Computed values

## WMoS₂Se₂ (P-6m2), neutral point defect Mo(Se), 24-atom cell, from the pure elements
PET-OMat-S (machine-learned potential) results
remark: doubtful: it includes the strain energy of another functional's geometry
ΔEf: 4.61 eV

## Ge₅C (P-1)
PBE results
lattice constant a: 3.792 Å
lattice constant b: 6.629 Å
unit-cell parameter c: 10.14 Å

## Al₄As₃Bi (P3m1), neutral point defect V(As) (site 1 of 3), 32-atom cell, from the pure elements
PBEsol results
ΔEf: 3.41 eV

## TiSnSe₄ (C2/m)
PBE+D3(BJ) results
average volume per atom: 23.3 Å³/atom

## SnBiSbSe4 (R3m), sheet, 1 layer
PBE0 results
remark: doubtful
conduction band minimum below the vacuum level: 4.66 eV

## PbSnTe₂ (R-3m), (11-20)-oriented surface, 9.0 Å film
r2SCAN results
VBM depth below vacuum: 4.67 eV

## GaAlO3 (R3c), (11-20) surface, 4.9 Å film
PBE results
calculated minimum vertical band gap: 1.909 eV
measured: GaAlO3 (alloy, R-3c): band gap = 6.45 eV (film, XPS energy-loss onset)

## MoSeTe (P6₃mc), nanosheet, 3 layers
LDA+SOC results
calculated energy band gap: 0.15 eV

## SnGe (Cm), point defect P(Ge) (site 1 of 5), 1 in 15
BLYP results
density of electronic states g(E) within roughly 0.4 eV on either side of the Fermi level: 0.208 states/eV per atom

## NbRu2Al (Fm-3m), (110) surface, 8.7 Å film
LDA results
remark: doubtful: it includes the strain energy of another functional's geometry
surface energy γ: 2.92 J/m2

## Zn₂C (Pnnm), point defect Li(Zn), 1 in 16
AM05 results
density of electronic states g(E) within roughly 0.4 eV on either side of the Fermi level: 0.145 states/eV per atom

## PdPt₃ (Pm-3m), (111)-oriented surface, 11.4 Å film
LDA results
remark: doubtful
density of electronic states g(E) within roughly 0.2 eV on either side of the Fermi level: 1.923 states/eV per atom